Computed values

With r2SCAN, we obtain for monoclinic Al8PAs3Sb4 [C2] (+1.5% [010] uniaxial strain) an average volume per atom of 26 A^3/atom.

With r²SCAN+D3(BJ), we obtain for demicheleite-(Br) (BiSBr) a D_calc of 6.469 g/cm³, a mean NN distance of 2.748 Å, a lattice constant a of 8.235 Å, a cell length b of 4.060 Å, a lattice parameter c of 9.856 Å and a mean Br-site bond distance (CN = 2) of 3.031 Å. Experiment gives it a density of 6.83 g/cm³ (298 K, X-ray) and a = 8.155, b = 4.064, c = 9.86 Å (powder X-ray diffraction, on the paper's own axes).

With PBEsol, we obtain for tetragonal FeMn3Ti4 [I4/mmm] (I4/mmm-ordered, unlike-pair fraction 50%) a formation energy from the elements of -0.3 eV atom⁻¹.

With PBEsol, we obtain for tetragonal Co4WTi5 [P4/mmm] (pressurized to 2.5 GPa) an average volume per atom of 13 A^3/atom.

With PBEsol, we obtain for alpha-CdSO4 a formation energy from the elements of -1.5 eV atom⁻¹. Experiment gives it a formation enthalpy of -1.5999 eV/atom (298 K).

Calculations on monoclinic InSe [C2/m] (+2% uniaxial deformation along [100], cell otherwise fixed) with r²SCAN+D3(BJ) (remark: doubtful: it relaxed to a cell whose proportions differ from the given one's by over 8%) yield an E(ε) − E(0) of 3.825 meV atom⁻¹ and an axial stress under uniaxial loading (tensile positive) of 2.248 GPa.

With r2SCAN, we obtain for θ-Ni2Si [P63/mmc] a formation energy from the elements of -0.5 eV atom⁻¹. When Ni2Si (anti-PbCl2 type, low-temperature form, Pnma) is measured, the formation enthalpy is -132 kJ/mol, or -0.455 eV/atom (298 K).

With r2SCAN, we obtain for trigonal Sn2Co4Fe3 [P-3m1] (lattice fixed to that of Fe3Co4Ge2) a magnetization M of 1.5 μ_B/atom.